## WMo$_2$Si$_6$ [C222], (010)-plane biaxial strain: +0.5%
PET-OMat-S (machine-learned potential) results
atomic volume: 13.7 Å³ per atom

## TaNb$_2$VO$_{10}$ [Pm], P = 1.5 GPa
DFT (r2SCAN) results
atomic volume: 13.1 Å³ per atom

## Au$_4$Cl$_3$Br [P4/mmm]
SevenNet-0 (machine-learned potential) results
atomic volume: 20.2 Å³ per atom

## NaCl-type LiH, (111)-plane biaxial strain: -1%
DFT (PBEsol) results
atomic volume: 7.7 Å³ per atom
experiment: unstrained LiH (Fm-3m): volume 8.45 Å³/atom (diffraction)

## MnGeN$_2$ [P3m1], (0001)-plane biaxial strain: +1%
SevenNet-0 (machine-learned potential) results
remark: not the ground state
atomic volume: 12.3 Å³ per atom

## W$_3$MoO$_{12}$ [Cm], +2.4% uniaxial strain parallel to [100]
PET-OMat-S (machine-learned potential) results
atomic volume: 14.5 Å³ per atom

## YSc$_6$InN$_8$ [C2/m], P = 9 GPa
PET-MAD-S 1.6 (machine-learned potential) results
atomic volume: 11.4 Å³ per atom

## Ta3SbO10 [Pm], +1.6% uniaxial strain along [100]
MACE-MPA-0 (machine-learned potential) results
atomic volume: 17.3 Å³ per atom

## rock-salt ZrN [Fm-3m]
vdW-DF-cx results
atomic volume: 11.9 Å³ per atom
experiment: volume 11.99 Å³/atom (diffraction)

## BaPbZr$_2$O$_6$ [Pmm2], +1.5% uniaxial strain parallel to [001]
DFT (LDA) results
atomic volume: 14.2 Å³ per atom

## GeSi4 [R-3m], -1% biaxial strain in the (0001) plane
GFN1-xTB (tight binding) results
atomic volume: 22.1 Å³ per atom

## InGaN$_2$ [P3m1]
DFT (PBE) results
atomic volume: 14.0 Å³ per atom

## KCl
DFT (PBE) results
atomic volume: 32.8 Å³ per atom
experiment: volume 31.15 Å³/atom (diffraction)

## In$_2$Ga$_2$SSe$_3$ [P3m1]
PET-MAD-S 1.6+D3(BJ) (machine-learned potential) results
atomic volume: 25.9 Å³ per atom

## zinc-blende GaAs [F-43m], -3% biaxial strain in the (001) plane
MACE-MPA-0 (machine-learned potential) results
atomic volume: 23.0 Å³ per atom
experiment: unstrained GaAs (F-43m): volume 22.59 Å³/atom (diffraction)

## Hf$_2$Ti$_3$VN$_6$ [Cm], +1.5% uniaxial strain parallel to [001]
DFT (r2SCAN) results
atomic volume: 10.3 Å³ per atom